DFT results

At the r²SCAN+rVV10 level, sulvanite-type Cu₃NbS₄ shows a lattice constant a of 5.441 Å. In the lab, it shows a = 5.501 Å (powder XRD).
At the MS2 level, PbVO₂(SeO₃)F [Pbca] shows a lattice constant a of 8.161 Å, a lattice constant b of 12.926 Å and a lattice constant c of 9.856 Å. Experimentally, it has a = 8.147, b = 13.026, c = 9.812 Å (293 K, diffraction, on the paper's own axes).
According to optB86b-vdW, alpha-PdSn₂ has a lattice constant a of 6.543 Å and a lattice constant c of 24.637 Å. In the lab, it shows a = 6.492, c = 24.363 Å (tetragonal, powder XRD).
According to r²SCAN+rVV10, wurtzite ZnS [P63mc] has a lattice constant a of 3.791 Å and a lattice constant c of 6.223 Å. Measurements on it find a = 3.81, c = 6.26 Å (α, 300 K).
At the PBE0 level, Sn₄As₃ [R3̄m] shows a lattice constant a of 4.091 Å and a lattice constant c of 37.147 Å. Experiment gives Sn4As3 (R-3m) a = 4.09, c = 36.06 Å (laitakarite type).
According to vdW-DF-cx, C15 TaCo2 [Fd-3m] has a lattice constant a of 6.652 Å. Experiment gives it a = 6.729 Å (β, f.c.c.).
At the rev-vdW-DF2 level, Na7Co2O6 [C2/c] shows a lattice constant a of 14.728 Å, a lattice constant b of 5.733 Å, a lattice constant c of 10.523 Å and a cell angle β of 105.41 degrees.
At the HSE level, marshite (CuI) shows a lattice constant a of 6.095 Å. When CuI (F-43m) is measured, a = 6.04 Å (cF8).
According to LDA, LiZnPO₄ [Cc] has a lattice constant a of 17.015 Å, a lattice constant b of 9.587 Å, a lattice constant c of 16.834 Å and a cell angle β of 111.18 degrees.
At the revPBE level, Cs2HfF6 [P-3m1] shows a lattice constant a of 6.677 Å and a lattice constant c of 5.458 Å. Measurements on Cs2HfF6 (P-3m1) find a = 6.39, c = 5 Å (diffraction).
According to r²SCAN, Li₂WO₃(TeO₃) [P2₁/c] has a lattice constant a of 5.390 Å, a lattice constant b of 12.977 Å, a lattice constant c of 8.507 Å and a cell angle β of 124.83 degrees.
At the GGA-PBEsol level, EuCd₂P₂ [P3̄m1] shows a lattice constant a of 4.281 Å and a lattice constant c of 6.928 Å. Measurements on it find a = 4.324, c = 7.179 Å (powder X-ray diffraction).
According to r²SCANh, Magnéli phase V₅O₉ [P1̄] has a lattice constant a of 5.486 Å, a lattice constant b of 6.923 Å, a lattice constant c of 8.390 Å, a cell angle α of 70.79 degrees, a cell angle β of 74.80 degrees and a cell angle γ of 72.00 degrees. As measured, V5O9 (P-1) has a = 5.47 Å (four-circle X-ray diffraction, on the paper's own axes).
According to BLYP, hexagonal perovskite Ba₅Nb₄O₁₅ has a lattice constant a of 5.916 Å and a lattice constant c of 12.083 Å. In the lab, it shows a = 5.788, c = 11.778 Å (5H).
At the SCAN level, BaZnF₄ [Cmc2₁] shows a lattice constant a of 4.210 Å, a lattice constant b of 14.410 Å and a lattice constant c of 5.793 Å. When it is measured, a = 4.191, b = 14.513, c = 5.835 Å (10 K, synchrotron powder diffraction, on the paper's own axes).
According to r²SCAN0, cubic TiC has a lattice constant a of 4.305 Å. Measurements on it find a = 4.328 Å (face-centred cubic).
According to HSE06+D3, seligmannite (PbCuAsS₃) has a lattice constant a of 7.582 Å, a lattice constant b of 7.939 Å and a lattice constant c of 8.538 Å. Experiment gives it a = 7.634, b = 8.076, c = 8.737 Å (diffraction, on the paper's own axes).
According to vdW-DF-cx, Ni2VGa [Fm-3m] has a lattice constant a of 5.737 Å. When it is measured, a = 5.806 Å (diffraction).
At the vdW-DF2 level, IrSi3 [P63mc] shows a lattice constant a of 4.891 Å and a lattice constant c of 6.820 Å. In the lab, IrSi3 (P63mc) shows a = 4.35, c = 6.63 Å (hexagonal).
According to BLYP, Y2Fe14B [P42/mnm] has a lattice constant a of 8.828 Å and a lattice constant c of 12.045 Å. Experiment gives Y2Fe14B (P42/mnm) a = 8.732, c = 11.946 Å (tetragonal, single crystal).
According to rev-vdW-DF2, Ba₃Bi₂TeO₉ [P3̄c1] has a lattice constant a of 6.230 Å and a lattice constant c of 14.809 Å. Experimentally, it has a = 6.183, c = 14.864 Å (diffraction).
At the vdW-DF3-opt2 level, Mn3B4 [Immm] shows a lattice constant a of 2.941 Å, a lattice constant b of 2.963 Å and a lattice constant c of 12.596 Å. Experimentally, it has a = 2.96, b = 3.032, c = 12.86 Å (diffraction, on the paper's own axes).
At the revPBE+D3 level, CuSiO₃·H₂O [R3̄] shows a lattice constant a of 14.653 Å and a lattice constant c of 7.802 Å. When it is measured, a = 14.61, c = 7.8 Å (dioptase (phenacite type), 298 K, X-ray diffraction).
At the B3LYP level, cubic SnTe shows a lattice constant a of 6.532 Å. Experimentally, it has a = 6.298 Å (cubic).
According to r²SCAN, rock-salt YN [Fm-3m] has a lattice constant a of 4.894 Å. In experiments on it, a = 4.877 Å (NaCl type, 296 K).
At the revPBE+D3 level, IrGe [Pnma] shows a lattice constant a of 5.585 Å, a lattice constant b of 3.485 Å and a lattice constant c of 6.271 Å. In experiments on it, a = 5.605, b = 3.484, c = 6.296 Å (orthorhombic MnP-type, Pnma setting, single crystal X-ray diffraction, on the paper's own axes).
According to r²SCANh, Ga4SnS7 [Pc] has a lattice constant a of 7.304 Å, a lattice constant b of 6.411 Å, a lattice constant c of 12.497 Å and a cell angle β of 106.35 degrees. Measurements on it find a = 7.269, b = 6.361, c = 12.408 Å (293 K, X-ray diffraction, on the paper's own axes).
At the revPBE+D3 level, FeBr₂ [P3̄m1] (remark: D3 may have made this false) shows a lattice constant a of 3.679 Å and a lattice constant c of 6.091 Å. Experiment gives it a = 3.74 Å (CdI2 type).
At the revPBE+D3 level, Na₂Te [Fm3̄m] shows a lattice constant a of 7.143 Å. Measurements on it find a = 7.314 Å (antifluorite).
According to MS2, perovskite LaRhO₃ has a lattice constant a of 5.732 Å, a lattice constant b of 7.884 Å and a lattice constant c of 5.494 Å. In the lab, it shows a = 3.94 Å (perovskite type, on the paper's own axes).
At the BLYP level, LiInS2 [Pna21] shows a lattice constant a of 7.099 Å, a lattice constant b of 8.269 Å and a lattice constant c of 6.698 Å. Measurements on LiInS2 (Pna21) find a = 6.887, b = 8.05, c = 6.474 Å (diffraction, on the paper's own axes).
According to HSE, LiN₃ [C2/m] has a lattice constant a of 5.616 Å, a lattice constant b of 3.343 Å, a lattice constant c of 4.913 Å and a cell angle β of 106.91 degrees. When LiN3 (C2/m) is measured, a = 5.627, b = 3.319, c = 4.979 Å (on the paper's own axes).